Calculations on luzonite-type In0.25Ga0.75P (P-43m) with DFT (PBE) yield a shear modulus (VRH average) of 44.34 GPa, a VRH Young's modulus of 110.1 GPa, an energy of mixing ΔE_mix (reference states: InP and GaP, both in space group F-43m) of 21.61 meV per atom, a Poisson's ratio νH in the Hill approximation of 0.242, a Vickers hardness HV from an empirical formula of 6.695 GPa and a longitudinal wave velocity of the polycrystalline aggregate of 5.573 km/s.
Calculations on Ba3Bi2Na3P (P-6) with SevenNet-l3i5 (machine-learned potential) yield a shear modulus (VRH average) of 14.12 GPa, a VRH Young's modulus of 36.40 GPa, a maximum phonon frequency at Γ (simulation cell) of 153.3 1/cm, an energy of mixing ΔE_mix (reference states: NaBaP and NaBaBi, both in space group P-62m) of 16.81 meV per atom, a Poisson's ratio νH in the Hill approximation of 0.289 and a longitudinal wave velocity of the polycrystalline aggregate of 3.100 km/s.
With MACE-MPA-0 (machine-learned potential), we obtain for YTaO4 (C2/m) a shear modulus (VRH average) of 40.13 GPa, a VRH Young's modulus of 110.1 GPa and a Poisson's ratio νH in the Hill approximation of 0.372. Experimentally, YTaO4 (P2/c) has a Young's modulus of 182 GPa (film, nanoindentation).
With PET-MAD-S 1.6 (machine-learned potential), we obtain for ordered Rb0.25K0.75Bi2 (P-4m2) a shear modulus (VRH average) of 10.30 GPa, a VRH Young's modulus of 27.82 GPa, a maximum phonon frequency at Γ (simulation cell) of 110.6 1/cm, a Poisson's ratio νH in the Hill approximation of 0.351, a longitudinal wave velocity of the polycrystalline aggregate of 2.502 km/s and an aggregate shear-wave velocity VS of 1.200 km/s.
With GFN1-xTB (tight binding), we obtain for CGe4Si2Sn3 (Cm) a shear modulus (VRH average) of 26.42 GPa, a VRH Young's modulus of 70.86 GPa, a maximum phonon frequency at Γ (simulation cell) of 585.2 1/cm, a Poisson's ratio νH in the Hill approximation of 0.341, a Vickers hardness HV from an empirical formula of 3.990 GPa and a longitudinal wave velocity of the polycrystalline aggregate of 4.510 km/s.
Calculations on FePd (R-3m) with MEAM (force field) yield a shear modulus (VRH average) of 47.57 GPa, a VRH Young's modulus of 130.5 GPa, a C11 of 292.8 GPa, a C12 of 161.7 GPa, a C13 of 114.7 GPa and a C33 of 203.1 GPa.
With PET-OMAD-S (machine-learned potential), we obtain for ordered Ta0.5Nb0.5V2N3 (Amm2) a shear modulus (VRH average) of 187.8 GPa, a VRH Young's modulus of 469.6 GPa, a maximum phonon frequency at Γ (simulation cell) of 745.8 1/cm, an energy of mixing ΔE_mix (reference states: TaNb5N6 and TaV5N6, both in space group P-62m) of 17.45 meV per atom, a Poisson's ratio νH in the Hill approximation of 0.251 and a longitudinal wave velocity of the polycrystalline aggregate of 8.114 km/s.
Calculations on AlGaInO6Sc (Cm) with SevenNet-l3i5 (machine-learned potential) yield a shear modulus (VRH average) of 62.97 GPa, a VRH Young's modulus of 164.2 GPa, a maximum phonon frequency at Γ (simulation cell) of 720.1 1/cm, an energy of mixing ΔE_mix (reference states: In2AlGaO6 and Sc2AlGaO6, both in space group Cm) of 6.457 meV per atom, a Poisson's ratio νH in the Hill approximation of 0.303 and a longitudinal wave velocity of the polycrystalline aggregate of 6.814 km/s.
With DFT (PBE), we obtain for BrSW (F-43m) a shear modulus (VRH average) of 35.47 GPa, a VRH Young's modulus of 88.37 GPa, a C11 of 94.05 GPa, a C12 of 39.81 GPa and a C44 of 42.45 GPa.
Calculations on ordered Sn0.25Si0.5Ge0.25O2 (C2) with DFT (r2SCAN) yield a shear modulus (VRH average) of 23.40 GPa, a VRH Young's modulus of 46.96 GPa, a maximum phonon frequency at Γ (simulation cell) of 1101 1/cm and an energy of mixing ΔE_mix (reference states: SnSi3O8 and SnGe3O8, both in space group C2) of 9.034 meV per atom.
Calculations on CHfMo (P3m1) with MACE-MPA-0 (machine-learned potential) yield a shear modulus (VRH average) of 54.76 GPa, a VRH Young's modulus of 151.3 GPa, a C11 of 362.0 GPa, a C12 of 136.1 GPa, a C13 of 136.7 GPa and a C33 of 375.7 GPa.
With MACE-MPA-0+D3(BJ) (machine-learned potential), we obtain for ordered Sr0.25Ca0.75O (C2/m) a shear modulus (VRH average) of 75.08 GPa and a VRH Young's modulus of 183.1 GPa.
With EAM (force field), we obtain for Al4Ni3 (C2/m) a shear modulus (VRH average) of 42.03 GPa, a VRH Young's modulus of 114.2 GPa, a Poisson's ratio νH in the Hill approximation of 0.359, a longitudinal wave velocity of the polycrystalline aggregate of 6.272 km/s, an aggregate shear-wave velocity VS of 2.945 km/s and a Debye characteristic temperature from elastic data of 410.4 K.
With DFT (LDA), we obtain for cubic perovskite CdCl3Cs a shear modulus (VRH average) of 18.80 GPa, a VRH Young's modulus of 49.31 GPa, a C11 of 78.75 GPa, a C12 of 25.94 GPa, a C44 of 14.94 GPa and a Poisson's ratio νH in the Hill approximation of 0.311.
With DFT (PBEsol), we obtain for Ge3Si2Sn (Imm2) a shear modulus (VRH average) of 46.86 GPa, a VRH Young's modulus of 115.2 GPa, a Poisson's ratio νH in the Hill approximation of 0.229, a Vickers hardness HV from an empirical formula of 7.077 GPa and a longitudinal wave velocity of the polycrystalline aggregate of 5.369 km/s.
Calculations on Mg5ZnSi2O10 (C2/m) with rigid-ion Morse (force field) yield a shear modulus (VRH average) of 71.77 GPa, a VRH Young's modulus of 185.3 GPa, a maximum phonon frequency at Γ (simulation cell) of 972.2 1/cm, a Poisson's ratio νH in the Hill approximation of 0.291, a longitudinal wave velocity of the polycrystalline aggregate of 8.348 km/s and an aggregate shear-wave velocity VS of 4.535 km/s.
Calculations on TlGaTe2 (I4/mcm) with DFT (r2SCAN) yield a shear modulus (VRH average) of 14.60 GPa, a VRH Young's modulus of 36.71 GPa, a C11 of 36.86 GPa, a C12 of 17.95 GPa, a C13 of 13.70 GPa and a C33 of 67.85 GPa.
With PBE+D3(BJ), we obtain for ordered MgBr0.5Cl1.5 (Cm) a shear modulus (VRH average) of 12.59 GPa, a VRH Young's modulus of 31.52 GPa, a maximum phonon frequency at Γ (simulation cell) of 340.0 1/cm, an energy of mixing ΔE_mix (reference states: MgBr2 and MgCl2, both in space group P-3m1) of 5.750 meV per atom and a Poisson's ratio νH in the Hill approximation of 0.252.
Calculations on HfTi2N3 (P-3m1) with PET-OMAD-S (machine-learned potential) yield a shear modulus (VRH average) of 154.5 GPa, a VRH Young's modulus of 385.5 GPa, a C11 of 440.2 GPa, a C12 of 125.3 GPa, a C13 of 185.2 GPa and a C33 of 419.2 GPa.
Calculations on L10 PdNi (P4/mmm) with EAM (force field) yield a shear modulus (VRH average) of 49.44 GPa, a VRH Young's modulus of 134.1 GPa, a C11 of 227.1 GPa, a C12 of 94.85 GPa, a C13 of 140.9 GPa and a C33 of 188.5 GPa.
With MACE-MPA-0 (machine-learned potential), we obtain for CN2Nb3 (P-6m2) a shear modulus (VRH average) of 120.8 GPa, a VRH Young's modulus of 323.5 GPa, a C11 of 528.9 GPa, a C12 of 251.3 GPa, a C13 of 211.1 GPa and a C33 of 622.2 GPa.
With PET-OMat-S (machine-learned potential), we obtain for TiWAl4 (Amm2) a shear modulus (VRH average) of 65.07 GPa and a VRH Young's modulus of 166.2 GPa.
With SevenNet-l3i5 (machine-learned potential), we obtain for ordered ScIn0.5Ga0.5O3 (R3) a shear modulus (VRH average) of 68.11 GPa, a VRH Young's modulus of 180.5 GPa, a C11 of 284.7 GPa, a C12 of 147.8 GPa, a C13 of 115.0 GPa and a C33 of 236.8 GPa.
Calculations on LiAlS2 (I-42d) with PET-OMAD-S (machine-learned potential) yield a shear modulus (VRH average) of 21.50 GPa, a VRH Young's modulus of 55.79 GPa, a C11 of 66.05 GPa, a C12 of 29.23 GPa, a C13 of 39.82 GPa and a C33 of 64.24 GPa.